Crystal, Symmetry, System, measured, Functional, Remark, Result
2H-AlN, -, under an applied pressure of 4.5 GPa, "AlN (hexagonal, P63mc) at ambient pressure: band gap 6.28 eV (0 K)", GW (G0W0@PBEsol), -, theoretical Eg 5.98 eV
C15 LuNi2, -, -, -, DFT (r2SCAN), -, density of states within about 0.2 eV of the Fermi energy 0.596 states/eV per atom; Hill-averaged shear modulus GH 59.49 GPa; E_VRH 156.8 GPa; c11 201.8 GPa; c12 114.2 GPa; c44 73.01 GPa
KMgH3, Pm-3m, -2.25% uniaxial deformation along [111], -, mBJ, -, me* 0.46 m_0
ZnTe, F-43m, (001) plane strained biaxially by -2.4%, "unstrained ZnTe (zincblende, F-43m): bulk modulus 51 GPa", DFT (PBEsol), -, bulk modulus B0 57 GPa
Ag, Fm-3m, (001) plane strained biaxially by -1.5%, -, DFT (r2SCAN), "doubtful: the k-mesh, or the interpolation on it, may be too coarse", ΔE vs. the undeformed cell 0.391 meV/atom; mean biaxial stress (tension positive) -1.038 GPa
antifluorite Li2Se, -, (001) plane strained biaxially by +1.5%, -, LDA+SOC, -, me* 0.38 m_0
KAsS2, R-3m, -, -, DFT (PBEsol), -, density ρ 3.307 g/cm3; nearest-neighbor distance averaged over all atoms 2.721 angstrom; a-axis length 3.779 angstrom; unit-cell parameter c 21.70 angstrom; ⟨d⟩ from the As site to its 6 NNs 2.592 angstrom
chalcopyrite ZnSnAs2, I-42d, -, volume 25.04 Å³/atom (diffraction), DFT (PBEsol), -, mean atomic volume 25.1 Å³ per atom
GeC, R-3m, -, -, PBEsol on HSE06 bands with spin–orbit coupling, doubtful, 300 K hole mobility in the direction normal to the strained plane 107.7 cm² V⁻¹ s⁻¹
wurtzite CdTe, P63mc, -, CdTe (F-43m): highest zone-centre phonon 141 cm⁻¹ (Raman scattering), DFT (PBEsol), without LO-TO splitting, ω_max(Γ) 145 cm^-1
antifluorite K2Te, -, +1% uniaxial deformation along [001], -, WC, doubtful, harmonic average of the effective mass of holes over crystal directions 8.486 m_0
NaNCO, R3m, -, -, DFT (PBEsol), -, me* 0.65 m_0
AlB2-type NbB2, -, -, resistivity 32 μΩ cm (300 K), DFT (PBEsol), doubtful, resistivity ρ at 300 K 8.6 uOhm cm
δ-AuSn, P63/mmc, -1.6% biaxial strain in the (11-20) plane, unstrained AuSn (P63/mmc): volume 22.35 Å³/atom (diffraction), PET-MAD-S 1.6 (machine-learned potential), -, mean atomic volume 22.7 Å³ per atom
Na3As, P63/mmc, -, bulk modulus 24.5 GPa (α), DFT (PBEsol), -, bulk modulus B0 23 GPa
wurtzite ZnO, P63mc, "+1.6% biaxial strain in the (0001) plane, other dimensions held", unstrained ZnO (P63mc): band gap 3.4 eV, GLLB-SC, -, theoretical minimum direct band gap 2.291 eV
Nb3W3Al2, R32, -, -, DFT (PBEsol), doubtful, resistivity ρ at 300 K 107.1 uOhm cm
KTaO3, Pm-3m, -, band gap 3.5 eV (n-type), DFT (PBEsol), -, theoretical Eg 2.08 eV
TiSiC2, R3m, +1% uniaxial deformation along [1-100], -, DFT (PBEsol), -, bulk modulus B0 186 GPa
Mg3N, P6322, -, -, DFT (PBEsol), -, ρph(300 K) in the ab plane 219.6 uOhm cm; c-axis electron-phonon resistivity at 300 K 25.28 uOhm cm; electron-phonon coupling constant λ 0.792; electron mean free path (EMFP) at 300 K 3.341 nm
alpha-quartz SiO2, -, "(0001) plane strained biaxially by +2%, remaining dimensions unchanged", "SiO2 (amorphous): electron mass 0.5 m_e (film, tunnelling effective mass, thermally grown thin oxide, Fowler-Nordheim tunnelling)", PBE+D3(BJ), -, me* 0.51 m_0
zinc blende BN, -, -, "band gap 6.0 eV (cubic (zincblende), indirect)", DFT (LDA), -, theoretical Eg 4.39 eV
SiSn, P-6m2, (0001) plane strained biaxially by +1.5%, -, PET-OMat-S (machine-learned potential), -, mean atomic volume 28.6 Å³ per atom
otavite (CdCO3), R-3c, +1.5% uniaxial deformation along [0001], -, optB88-vdW, -, "ΔE vs. the undeformed cell 0.431 meV/atom; σ (uniaxial, tension positive) 0.811 GPa"